DFT results

* rhombohedral GaAl3BN5 (space group R3m, no. 160): PET-OMAD-S (machine-learned potential) volume 9.8 Å3/atom
* CaAu3Ni2 (space group P6/mmm): SevenNet-0 (machine-learned potential) volume 18.4 Å3/atom
* monoclinic NbW2Mo8 (space group C2/m, no. 12), biaxially strained by -0.8% in the (010) plane: PBEsol volume 15.4 Å3/atom
* tetragonal CaTiN2 (space group I-42d, no. 122): r2SCAN volume 14.4 Å3/atom [observed: CaTiN2 (Pmmn): volume 13.41 Å³/atom (293 K, diffraction)]
* tetragonal CrCu3 (space group I4/mmm, no. 139): PBEsol (remark: not the ground state) volume 12.1 Å3/atom
* trigonal TiPt2S2Se4 (space group P3m1, no. 156): r2SCAN+D3(BJ) volume 21.0 Å3/atom
* trigonal W2Mo2CrN5 (space group P3m1, no. 156), under an applied pressure of 15 GPa: MACE-MPA-0 (machine-learned potential) volume 9.4 Å3/atom
* cubic Pd3Al (space group Pm-3m, no. 221): LAK volume 15.5 Å3/atom